Simulation summary

We ran r²SCAN on WTi2C3 [Cm] (on the lattice of WMo2C3) and found that its N(E) within ~0.2 eV of E_F is 0.519 states/eV per atom, its Drude plasma energy ħω_p averaged over directions is 2.400 eV and its (ρλ)_avg over directions is 20.52 10⁻¹⁶ Ω m².

We ran r²SCAN on IrO2 [P42/mnm] and found that its ρ_0λ along c is 15.82 10⁻¹⁶ Ω m².

We ran r²SCAN on As4 Ga7 P2 Sb1 [R3m, rhombohedral] (remark: doubtful: the gap is so narrow that the bands may be inverted) and found that its directionally averaged hole effective mass (harmonic mean) is 0.155 m0.

We ran evGW@r2SCAN on H5 Ir1 Sr2 [I4mm, tetragonal] (under uniaxial strain of +1.2% in the [001] direction) and found that its calculated energy gap is 1.9 eV.

When Al1 La1 Pt1 Si2 [I4mm, tetragonal] is calculated with BLYP, the calculated energy gap is 0.0 eV.

Measurements on AgGaTe2 (I-42d) find a band gap of 1.32 eV. We ran HSE06@PBE on chalcopyrite silver gallium telluride and found that its calculated energy gap is 1.1 eV.

When F1 Na1 O4 S1 Zn1 [C2/c, monoclinic] is calculated with r²SCAN, the calculated lowest direct bandgap is 5.378 eV.

We ran r²SCAN on Ba1 Ca1 Mg2 [P4/mmm, tetragonal] and found that its calculated energy gap is 0.0 eV.

When Ag1 Au3 [Pmm2, orthorhombic] (at 3 GPa) is calculated with EAM (force field), the lowest zone-center optical phonon frequency (negative if imaginary) is 55.00 cm⁻¹.

When Zn2Mg2SeTe3 [R3m] (+2% uniaxial strain along [11-20]) is calculated with r²SCAN (remark: without LO-TO splitting), the highest Γ-point phonon frequency is 289 cm⁻¹.

We ran LDA on B6 Hf2 Y1 [P6/mmm, hexagonal] (constrained to the ScHf2B6 lattice) and found that its N(E) within ~0.2 eV of E_F is 0.144 states/eV per atom.

As measured, unstrained As2Se3 (phase not stated) has a smallest direct gap of 2.0 eV (single crystal, 300 K, optical absorption). When monoclinic arsenic triselenide (biaxial ε_∥ = +0.75%, (010) plane) is calculated with r2SCAN+D3(BJ), the calculated lowest direct bandgap is 1.845 eV.

We ran HSE06 on ZrTaW2Ge2 [P4mm] and found that its heat of formation is -0.3 eV per atom.

When Au6 Sc1 Zr1 [P4/mmm, tetragonal] is calculated with optB88-vdW (remark: doubtful: it includes the strain energy of another functional's geometry), the heat of formation is -0.4 eV per atom.

When Ga4 In1 P5 [Imm2, orthorhombic] is calculated with GAM, the cell volume per atom is 22 Å³/atom.

When unstrained Bi2Te3 (R-3m) is measured, c = 30.44 Å (JCPDS diffraction card). When unstrained Bi2Te3 (trigonal, R-3m) is measured, the density is 7.86 g/cm³. When rhombohedral bismuth telluride (under uniaxial strain of -3% in the [11-20] direction) is calculated with r2SCAN+D3(BJ), the c is 31.77 angstrom, the theoretical density is 7.689 g/cm^3, the average distance from each atom to its closest neighbor is 3.082 angstrom, the shortest bond length from Bi to its first coordination sphere is 3.042 angstrom, the maximum first-shell bond length around bismuth is 3.250 angstrom and the ⟨ε_⊥⟩ is 0.996 %.

When Ag5 Ba1 [P6/mmm, hexagonal] is calculated with PBEsol, the N(E) within ~0.2 eV of E_F is 0.491 states/eV per atom, the Drude plasma energy ħω_p averaged over directions is 5.006 eV, the Drude plasma frequency for light polarized in the basal plane is 3.803 eV, the Drude plasma energy ħω_p along the c axis is 6.801 eV, the (ρλ)_avg over directions is 13.77 10⁻¹⁶ Ω m² and the in-plane ρ_0 × λ (⊥ c) is 18.59 10⁻¹⁶ Ω m².

When Bi1 O1 S2 Y1 [Ima2, orthorhombic] is calculated with PBEsol, the lowest zone-center optical phonon frequency (negative if imaginary) is 64.63 cm⁻¹, the orientationally averaged electronic relative permittivity ε_r,∞ is 10.13 and the mean long-wavelength refractive index is 3.183.

When Cu1 Ge1 Sb1 Te1 [R3m, rhombohedral] (constrained to the CuGeAsTe lattice) is calculated with HSE06, the calculated energy gap is 0.0 eV.

We ran HSE06 on antiperovskite Cr3PtN (remark: not the ground state; doubtful; without LO-TO splitting) and found that its highest Γ-point phonon frequency is 722 cm⁻¹.

In experiments on unstrained AlP (F-43m), the refractive index is 3.03 (near the band gap wavelength). In experiments on unstrained AlP (sphalerite, F-43m), the electronic permittivity is 7.5 (derived from refractive index measurements). We ran LDA on AlP [P42/mnm] (+3% biaxial strain in the (100) plane) (remark: doubtful) and found that its orientationally averaged electronic relative permittivity ε_r,∞ is 8.360 and its mean long-wavelength refractive index is 2.891.

When Au1 Cu1 Zr2 [I4/mmm, tetragonal] is calculated with PBEsol, the N(E) within ~0.2 eV of E_F is 1.000 states/eV per atom, the ⟨v_F⟩ is 4.899 10⁵ m/s, the polycrystalline shear modulus in the Voigt-Reuss-Hill approximation is 30.45 GPa, the modulus of elasticity (Hill average) is 84.81 GPa, the elastic stiffness coefficient c11 is 158.1 GPa and the elastic stiffness coefficient c12 is 96.64 GPa.

When Pb2 S1 Se2 Sn1 [P-3m1, trigonal] (biaxial ε_∥ = -2%, (10-10) plane) is calculated with optB86b-vdW, the E_strain is 5.889 meV atom⁻¹ and the mean in-plane normal stress in the tension-positive convention is -1.721 GPa.

When Ni1 Si2 Ti1 [P4/nmm, tetragonal] is calculated with r²SCAN (remark: without LO-TO splitting), the highest Γ-point phonon frequency is 392 cm⁻¹.

When Cl1 I2 Rb3 [P-3m1, trigonal] is calculated with TM, the cell volume per atom is 44 Å³/atom.

When PbGeSnSSe2 [Amm2] is calculated with rev-vdW-DF2, the cell volume per atom is 26 Å³/atom.

We ran r²SCAN on Cd1 Mg2 O4 Zn1 [P-4m2, tetragonal] (uniaxial strain ∥ [001]: +1%, transverse dimensions constant) and found that its lowest zone-center optical phonon frequency (negative if imaginary) is 79.10 cm⁻¹, its orientationally averaged electronic relative permittivity ε_r,∞ is 3.705 and its mean long-wavelength refractive index is 1.925.

We ran HSE06 on Ga1 Ge1 K1 S2 Se2 [C2, monoclinic] and found that its aggregate compressional wave velocity V_P is 3.360 km/s, its aggregate shear-wave velocity V_S is 1.902 km/s and its Debye temperature from elastic wave velocities is 206.6 K.

When Al1 Na1 S2 [R3m, rhombohedral] is calculated with PBEsol, the mean long-wavelength refractive index is 2.303 and the extraordinary minus ordinary refractive index is -0.264.

We ran r²SCAN on N1 Pt1 Sc1 Ti2 [I4/mcm, tetragonal] (remark: doubtful: the average over energy may be far from the value at the Fermi level itself, and can even change the other way) and found that its N(E) within ~0.2 eV of E_F is 0.365 states/eV per atom.

When Ag2 Ir1 Pd5 [P2/m, monoclinic] is calculated with PET-OMat-S (machine-learned potential), the heat of formation is 0.0 eV per atom.

When KCuAl2Se4 [I-4] is calculated with PBEsol, the Debye temperature from elastic wave velocities is 145.2 K.